At the PET-OMAD-S (machine-learned potential) level, anatase TiO2 (I41/amd) shows a volume of 11.3 Å³/atom. Experiment gives it a volume of 12.01 Å³/atom (diffraction).
According to DFT (PBE), tetragonal LuScP2O8 (No. 119) has a formation energy of -2.87 eV/atom.
According to DFT (LDA), cubic Cs3NaI4 (No. 221) has a volume of 48.6 Å³/atom.
At the DFT (PBE) level, antifluorite Na2Se (+1% biaxial strain in the (001) plane) shows a volume of 27.0 Å³/atom. Measurements on unstrained Na2Se (Fm-3m) find a volume of 26.31 Å³/atom (diffraction).
According to DFT (r2SCAN), L12 Pt3Sn (+1% biaxial strain in the (001) plane) has a resistivity times mean free path, ρλ (in the basal plane) of 40.92 10⁻¹⁶ Ω m², a resistivity times mean free path, ρλ (along c) of 27.62 10⁻¹⁶ Ω m², an energy relative to the unstrained cell of 2.456 meV/atom and a mean in-plane stress, positive in tension of 2.293 GPa.
At the hybrid DFT (HSE06) level, rocksalt CaS (+1.6% biaxial strain in the (111) plane) shows a calculated band gap of 3.31 eV. Measurements on unstrained CaS (Fm-3m) find a band gap of 4.41 eV.
According to DFT (PBEsol), hexagonal TaMo2CN2 (No. 187) has an elastic constant C33 of 858.9 GPa, an elastic constant C44 of 222.1 GPa, a Drude plasma energy (mean over directions) of 4.330 eV, a Drude plasma energy (in the basal plane) of 4.311 eV, a resistivity times mean free path, ρλ (mean over directions) of 13.09 10⁻¹⁶ Ω m² and a resistivity times mean free path, ρλ (in the basal plane) of 13.04 10⁻¹⁶ Ω m².
At the DFT (PBEsol) level, cubic Mg3BPb (No. 221) shows a density of states within about 0.2 eV of the Fermi level of 0.509 states/eV per atom.